Q: What does DFT-r2SCAN give for Ni4In3Sn2Sb (space group P3m1) (-2.4% biaxial strain in the (0001) plane)?
A: The (0001) out-of-plane strain is 2.581 %.

Task: estimate the DFT-PBEsol result for MgZn4Se4Te (space group Imm2) (-3.6% biaxial strain in the (001) plane).
Answer: strain-induced change in total energy 14.99 meV atom⁻¹ and average in-plane stress (tensile positive) -2.791 GPa

Task: estimate the DFT-r2SCAN result for Pb2Zn2SeTe3 (space group P-4m2).
Answer: median energy of optical excitations 3.622 eV

Task: estimate the DFT-r2SCAN result for Ru4Rh (space group I4/m).
Answer: volumetric mass density 12.35 g cm⁻³, mean nearest-neighbour distance 2.642 Å, a-axis length 5.996 Å, c lattice constant 3.793 Å and average of the 12 shortest interatomic distances from the Ru site 2.680 Å

Task: estimate the DFT-HSE06 result for Fe2Pt3Co7 (space group C2/m).
Answer: magnetization M 1.85 μB/atom

Q: What does DFT (LDA) give for Ti2PbN (space group R-3m) (remark: doubtful: it includes the strain energy of another functional's geometry)?
A: The E_form is -1.19 eV per atom.

Task: estimate the DFT-HSE06 result for Ni2AgS4 (space group P2/m) (at 3 GPa).
Answer: density of states within about 0.4 eV of the Fermi energy 0.107 states/eV per atom

Task: estimate the DFT-HSE06 result for NaCrS2 (space group P-3m1).
Answer: V/N 18.0 Å^3/atom
In the lab, NaCrS2 (R-3m) shows a volume of 17.77 Å³/atom (300 K, diffraction).

Q: What does vdW-DF give for NbRuFeIn (space group F-43m)?
A: The density of states within about 0.2 eV of the Fermi energy is 0.295 states/eV per atom and the average band velocity magnitude at EF is 1.721 10⁵ m/s.

Q: What does MACE-MPA-0 (machine-learned potential) give for PtCoCu2Al6 (space group P3m1)?
A: The single-crystal elastic constant C44 is 70.02 GPa, the Poisson's ratio (Hill) is 0.277, the polycrystalline P-wave velocity is 6.131 km/s, the speed of sound (shear waves, polycrystal) is 3.402 km/s and the θD from elastic constants is 459.5 K.

Q: What does PET-OMat-S (machine-learned potential) give for Mn4NiC2As (space group P-6m2)?
A: The E_form is -0.02 eV per atom.

Q: What does PET-MAD-S 1.6 (machine-learned potential) give for Ga6BAs7 (space group R3m) (remark: without LO-TO splitting)?
A: The highest phonon wavenumber at q = 0 (without LO–TO splitting) is 621 cm^-1.

Task: estimate the DFT-r2SCAN result for HgMn6Te7 (space group I-4m2).
Answer: highest spin magnetic moment among all atomic sites 4.485 μ_B

Task: estimate the DFT-PBEsol result for CsInTlBi (space group R3m).
Answer: E_form -0.13 eV per atom

Task: estimate the TM result for AuAg2Sn2 (space group Pmma) (remark: doubtful: it includes the strain energy of another functional's geometry).
Answer: E_form 0.00 eV per atom

Q: What does DFT-r2SCAN give for SrCa2CuSi2O8 (space group P-3m1)?
A: The E_form is -2.87 eV per atom.